First-principles data

When MgCd2PAs [P3m1] is calculated with PBE+D3(BJ), the average volume per atom is 21.0 Å^3/atom.
When tetragonal Al1 Cu2 In1 S4 [I-4, no. 82] is calculated with DFT (PBE), the average volume per atom is 20.3 Å^3/atom.
We ran DFT (PBE) on orthorhombic C7 Lu5 V2 [Cmmm, no. 65] and found that its average volume per atom is 13.5 Å^3/atom.
When R8 germanium (+2% isotropic strain within the (0001) plane) is calculated with DFT (PBE), the average volume per atom is 22.2 Å^3/atom. In experiments on unstrained Ge (Fd-3m), the volume is 22.63 Å³/atom (diffraction).
When tetragonal Co1 Si2 V1 [P4/mmm, no. 123] is calculated with DFT-LDA, the average volume per atom is 11.3 Å^3/atom.
When Ni2Ag3Cu2Ga [Pmmm] is calculated with DFT (PBE), the average volume per atom is 14.2 Å^3/atom.
When tetragonal Co2 Hf1 Si2 [I4/mmm, no. 139] (at p = 8 GPa) is calculated with DFT (PBEsol), the average volume per atom is 12.5 Å^3/atom.
We ran non-SCC DFTB (tight binding) on orthorhombic silica [Ama2, no. 40] (-1% isotropic strain within the (100) plane) and found that its average volume per atom is 13.9 Å^3/atom. Experiment gives unstrained SiO2 (P3221) a volume of 12.58 Å³/atom (298 K, diffraction).